DFT results

[DFT-r2SCAN] orthorhombic SiO2 (space group C222_1), (110) surface plane, 4.3 Å film: CBM depth below vacuum = 2.32 eV [experiment: SiO2 (amorphous): electron affinity 0.9 eV (300 K, approximate)]
[HSE06@PBE] monoclinic ordered Hg0.25Zn0.75S (space group Cm), (010) surface plane, 5.9 Å film: CBM depth below vacuum = 3.73 eV
[revPBE] tetragonal Ca3BN3 (space group P4/mmm), (110) surface plane, 12.6 Å film: CBM depth below vacuum = 1.21 eV
[DFT-PBE] orthorhombic Al2GaAs3 (space group Imm2), (010) surface plane, 12.1 Å film: CBM depth below vacuum = 4.17 eV
[PBEsol+D3(BJ)] MgZnO2 (space group P3m1), (11-20) surface, 9.8 Å film: CBM depth below vacuum = 3.45 eV
[DFT-r2SCAN] GaAlN2 (space group P3m1), (11-20) surface, 7.9 Å film: CBM depth below vacuum = 3.26 eV
[PBE0@PBE] monoclinic PtSnS4 (space group P2/m), two-dimensional crystal, 1 layer: CBM depth below vacuum = 4.33 eV
[DFT-PBE] MoS2, sheet: CBM depth below vacuum = 4.30 eV
[DFT-HSE06] MgBrI, Te substituting for I in a sheet, 1 in 12: CBM depth below vacuum = 5.44 eV
[LAK] orthorhombic ordered Sc0.8Al0.2N (space group Immm), (010) surface plane, 6.7 Å film: CBM depth below vacuum = 2.81 eV
[DFT-HSE06] CuPt-ordered InGaAs2 (space group R3m), (11-20) surface, 8.3 Å film: CBM depth below vacuum = 3.60 eV
[DFT-PBE] BiSbSeTe2, sheet (remark: doubtful): CBM depth below vacuum = 4.45 eV
[DFT-PBE] rhombohedral HfBaO2 (space group R3m), (11-20) surface plane, 5.5 Å film: CBM depth below vacuum = 2.18 eV
[DFT-PBEsol] zinc-blende HgSe (space group F-43m), (110) surface plane, 8.7 Å film: CBM depth below vacuum = 4.75 eV
[DFT-r2SCAN] monoclinic Mo2W2S7Se (space group Pm), two-dimensional crystal, 2 layers (remark: doubtful): CBM depth below vacuum = 3.96 eV
[SCAN] ZrO2, (001)-cut slab, about 8 Å thick, with Se for the outermost O: CBM depth below vacuum = 5.05 eV
[DFT-PBEsol] tetragonal In2Te5 (space group I4/m), (100) surface plane, 12.0 Å film: CBM depth below vacuum = 4.41 eV
[HSEsol] hexagonal SnC (space group P6_3mc), (10-10) surface plane, 9.2 Å film, hydrogen-capped: CBM depth below vacuum = 2.35 eV
[HSEsol] In2Sb6Se6Te5S, two-dimensional crystal: CBM depth below vacuum = 4.78 eV
[PBE+D3(BJ)] tetragonal GeS2 (space group P4_2/nmc), two-dimensional crystal, 2 layers: CBM depth below vacuum = 4.31 eV
[DFT (LDA)] trigonal Ge5Si (space group P3m1), (11-20) surface plane, 8.1 Å film, hydrogen-capped: CBM depth below vacuum = 3.59 eV
[HSEsol] tetragonal InTe (space group I4/mcm), (101) surface plane, 8.1 Å film: CBM depth below vacuum = 3.96 eV
[DFT (LDA)] monoclinic ordered SnS1.5Se0.5 (space group Cm), two-dimensional crystal, 1 layer (remark: doubtful): CBM depth below vacuum = 5.47 eV
[TPSS] Pb2TeS (space group P4/mmm), (110) surface, 9.5 Å film: CBM depth below vacuum = 4.03 eV
[DFT-PBE] orthorhombic ordered AlSe0.5S0.5 (space group Pmn2_1), (100) surface plane, 5.6 Å film: CBM depth below vacuum = 4.41 eV
[rev-vdW-DF2] orthorhombic GeS (space group Pnma), sheet, 2 layers: CBM depth below vacuum = 3.71 eV [experiment: GeS (Pnma): electron affinity 4.11 eV (photoemission ionisation energy minus band gap)]
[DFT-r2SCAN] ZrS2 (space group P21/c), (001) surface, 12.4 Å film: CBM depth below vacuum = 4.33 eV
[HSE06@PBE] γ-AlH3, (001) surface plane, 8.6 Å film: CBM depth below vacuum = 3.13 eV
[DFT-PBE] orthorhombic Bi2Se3 (space group Pnma), (001) surface plane, 11.4 Å film: CBM depth below vacuum = 4.40 eV
[HSE06@PBE] cassiterite (SnO2), (001) surface plane, 6.4 Å film: CBM depth below vacuum = 5.92 eV [experiment: SnO2 (P42/mnm): electron affinity 4.9 eV]
[DFT-PBE] rhombohedral HgZnSTe (space group R3m), (11-20) surface plane, 6.5 Å film: CBM depth below vacuum = 4.41 eV
[DFT-PBE] monoclinic Hf2S3O (space group P2_1), (001) surface plane, 13.1 Å film: CBM depth below vacuum = 3.84 eV